According to PBEsol, CoZnO2 [R-3m] has a calculated band gap of 0.0 eV.
According to EAM (force field), FePt3 [P4/mmm] has a volume of 14 Å³/atom. When FePt3 (Pm-3m) is measured, the volume is 14.42 Å³/atom (diffraction).
At the PW91 level, Rb4Au6S5 [P31m] shows a mean electron mass of 0.71 m_e.
At the RPBE level, CdFeO2 [P4/mmm] shows a density of states within about 0.2 eV of the Fermi level of 0.945 states/eV per atom, a mean Fermi velocity of 1.338 10⁵ m/s, a spin polarisation near the Fermi level of -97.85 % and a largest spin moment on one atom of 3.725 μB.
According to MACE-MPA-0 (machine-learned potential), MnPtP [P-62m] has an energy of formation of -0.4 eV/atom.
At the PBE level, Ga5AlN6 [Cm] shows a calculated band gap of 2.3 eV.
At the PET-MAD-S 1.6 (machine-learned potential) level, ordered Sn0.2Si0.8C [I-4m2] shows a lowest optical phonon at the zone centre (negative if imaginary) of 141.4 cm⁻¹.
According to PBEsol, Fe2NiSi [F-43m] (at 5 GPa) has a lattice constant a of 5.524 Å, a density of 7.820 g/cm³, a mean distance to the nearest neighbour of 2.392 Å, a shortest distance from Fe to its first shell of neighbours of 2.392 Å, a longest distance from Fe to its first shell of neighbours of 2.392 Å and a change in volume of -2.171 %. In the lab, Fe2NiSi (inverse Heusler, Hg2CuTi type, F-43m) at ambient pressure shows a = 5.671 Å (XRD refinement).
At the GW (G0W0@PBEsol) level, cubic BaZrO3 [Pm-3m] shows a calculated band gap of 4.8 eV. In experiments on BaZrO3 (Pm-3m), the band gap is 4.93 eV (powder, diffuse reflectance).
According to PET-OMat-S (machine-learned potential), PbMgSSe [R3m] has an elastic constant C44 of 7.19 GPa, a Poisson's ratio (Hill average) of 0.364, a longitudinal speed of sound in a polycrystal of 3.217 km/s, a transverse speed of sound in a polycrystal of 1.486 km/s and an elastic Debye temperature of 163.6 K.
At the PET-OMat-S (machine-learned potential) level, Ti2Nb3VN6 [P3m1] (biaxial ε_∥ = +3%, (0001) plane) shows a volume of 10 Å³/atom.
According to PBEsol, In2Ga4ScAlSe12 [P1] (biaxial ε_∥ = -1.5%, (010) plane) has a longest distance from Ga to its first shell of neighbours of 2.978 Å and a strain normal to the (010) plane of 2.392 %.